DFT results

formula & symmetry & system & theory & remark & result & experiment \\
\hline
C$_{6}$H$_{6}$N$_{2}$O$_{2}$ & #33 & - & HSE06+D3 & doubtful: two programs disagree under rVV10 & unit cell dimension c 3.790 Å & a = 13.467, b = 11.722, c = 3.737 Å (100 K, diffraction, on the paper's own axes) \\
NaInS2 & R-3m & - & SevenNet-l3i5 (machine-learned potential) & - & atomic volume 22 A^3/atom & volume 20.76 Å³/atom (diffraction) \\
Ir$_{2}$Mo$_{5}$Ti & #115 & uniaxial strain ε = +3% along [100] & r²SCAN & - & atomic volume 16 A^3/atom & - \\
AlIn$_{5}$P$_{2}$As$_{4}$ & #99 & - & r²SCAN & - & density of states within about 0.4 eV of the Fermi energy 0.421 states/eV per atom & - \\
Mo6IrRh & Pm-3 & - & GGA-PBEsol & - & density of states within about 0.2 eV of the Fermi energy 1.223 states/eV per atom & - \\
FeY$_{2}$C & #71 & spins antiparallel between neighbouring (001) planes & AM05 & - & density of states within about 0.4 eV of the Fermi energy 0.873 states/eV per atom; highest spin magnetic moment among all atomic sites 0.643 μB; E − E$_{FM}$ (reference started ferromagnetic) 2.36 meV per Fe atom & - \\
NbPSe & P4/nmm & - & r²SCAN & - & formation energy per atom -0.7 eV per atom & - \\
Sc$_2$CrAuC & Cmmm, #65 & spins up-up-down & WC & doubtful & net magnetization 0.1 μB per atom & - \\
AlInScN$_{3}$ & #156 & uniaxial strain ε = -2.4% along [0001] & r²SCAN & - & lattice constant a 3.423 Å; unit cell dimension c 15.81 Å; density 4.738 g/cm3; ⟨d$_{NN}$⟩ 2.006 Å; shortest In nearest-neighbour distance 2.105 Å; longest In–X distance (X = first-shell neighbor) 2.211 Å & - \\
Ti2CoGe2 & C2/m & at 15 GPa & r²SCAN & - & density of states within about 0.2 eV of the Fermi energy 0.645 states/eV per atom & - \\
MgMnSe2 & P-4m2 & +1% biaxial strain in the (001) plane & TASK & - & net magnetization 1.2 μB per atom & - \\
SnZnLi$_{2}$S$_{4}$ & #112 & - & MACE-MPA-0 (machine-learned potential) & - & atomic volume 22 A^3/atom & - \\